Compound & Symmetry & Functional & Remark & Result & measured \\
\hline
rock-salt VN & - & optB86b-vdW & - & energy of formation -1.2 eV per atom & formation enthalpy -217.1 kJ/mol (combustion calorimetry) \\
Th$_{7}$Rh$_{3}$ & P6$_{3}$mc & RPBE & - & volume 28 Å³ per atom & volume 27.40 Å³/atom (diffraction) \\
CsBa2SnS4Cl & P21/c & r²SCANh & - & calculated least direct gap 3.82 eV & - \\
siderite (FeCO3) & R-3c & optB86b-vdW & - & spin moment of Fe 3.35 μB & ordered moment 5 μB (calcite type, for Fe, neutron diffraction) \\
beta-Ga2O3 & C2/m & PBE & - & isotropic shear modulus 68.8 GPa; isotropic Young's modulus 180 GPa; isotropic Poisson's ratio 0.308; elastic constant C11 210 GPa; elastic constant C12 111 GPa; elastic constant C13 115 GPa & shear modulus 88 GPa (β, 298 K, Voigt average of measured single-crystal stiffnesses), Young's modulus 209.3 GPa (single crystal, resonant ultrasound spectroscopy), Poisson's ratio 0.295 (β, single crystal) \\
ZnCo$_{2}$O$_{4}$ & Fd$\bar{3}$m & rev-vdW-DF2 & - & lattice constant a 8.101 Å & a = 8.047 Å (spinel) \\
chalcopyrite CuInTe$_{2}$ & - & r²SCAN+rVV10, corrected for spin-orbit coupling & - & calculated band gap 0.3 eV & band gap 0.95 eV \\
B2 TiRu & - & RPBE & - & energy of formation -0.7 eV per atom & formation enthalpy -154 kJ/mol, or -0.798 eV per atom (by calorimetry) \\
tetragonal LaC2 & I4/mmm & PET-MAD (a learned potential that was trained on r²SCAN), at its own relaxed structure and not DFT's & - & energy of formation -0.3 eV per atom & formation enthalpy -17 kcal/mol (298 K) \\
YGa & Cmcm & PET-OMat (a learned potential that was trained on PBE), at its own relaxed structure and not DFT's & - & volume 24 Å³ per atom & volume 23.79 Å³/atom (diffraction) \\
KB$_{3}$O$_{5}$ & P2$_{1}$/c & optB88-vdW & - & lattice constant a 9.251 Å; lattice constant b 6.664 Å; lattice constant c 21.077 Å; cell angle β 94.81 degrees & - \\
RuGa$_{2}$ & Fddd & HSEsol & - & energy of formation -0.6 eV per atom & formation enthalpy -0.4249 eV/atom (powder, high-temperature direct synthesis calorimetry) \\
Tl2Te3 & Cc & LDA & - & lattice constant a 11.580 Å; lattice constant b 6.550 Å; lattice constant c 10.035 Å; cell angle β 122.99 degrees & - \\
EuIr$_{2}$Si$_{2}$ & I4/mmm & PBEsol & - & volume 17 Å³ per atom & volume 16.78 Å³/atom (diffraction) \\
hexagonal WC & P-6m2 & revTPSS & - & longitudinal speed of sound 7.14 km/s; transverse speed of sound 4.35 km/s; Debye temperature 655 K & longitudinal speed of sound 6.89 km/s (ultrasonic), transverse speed of sound 4.4 km/s (ceramic, 98.5% dense, sound velocity measurement), Debye temperature 453 K \\
MoOCl$_{2}$ & C2/m & PBE0 & in its own antiferromagnetic order & net moment 0.0 μB per atom & - \\
3R-CuInO$_{2}$ & - & rev-vdW-DF2 & without LO-TO splitting & top optical phonon 640 cm⁻¹ & highest zone-centre phonon 678 cm⁻¹ (3-layer polytype, powder, Raman) \\
Cu$_{3}$CdTi$_{4}$O$_{12}$ & Im$\bar{3}$ & B3LYP & - & calculated least direct gap 3.34 eV & - \\
orthorhombic BaBr2 & Pnma & r²SCANh & - & energy of formation -2.6 eV per atom & formation enthalpy -180.4 kcal/mol (298 K) \\
CsDyZnTe$_{3}$ & Cmcm & PBE0 & - & lattice constant a 4.423 Å; lattice constant b 17.196 Å; lattice constant c 11.693 Å & a = 4.384, b = 16.709, c = 11.619 Å (153 K, diffraction, on the paper's own axes) \\
CuSe$_{3}$Br & Pmna & revPBE & it relaxed far from the starting structure & volume 31 Å³ per atom & volume 24.80 Å³/atom (diffraction) \\
Mn5Si3-type Zr$_{5}$Si$_{3}$ & P6$_{3}$/mcm & vdW-DF2 & - & longitudinal speed of sound 6.12 km/s; transverse speed of sound 3.55 km/s; Debye temperature 429 K & Debye temperature 434 K (calorimetric, low-temperature specific heat) \\
C14 HfAl$_{2}$ & - & SCAN & - & lattice constant a 5.208 Å; lattice constant c 8.642 Å & a = 5.241, c = 8.674 Å (powder X-ray diffraction) \\
hexagonal Laves phase ZrAl$_{2}$ & - & HSEsol & - & lattice constant a 5.251 Å; lattice constant c 8.674 Å & a = 5.282, c = 8.748 Å (Zn2Mg type) \\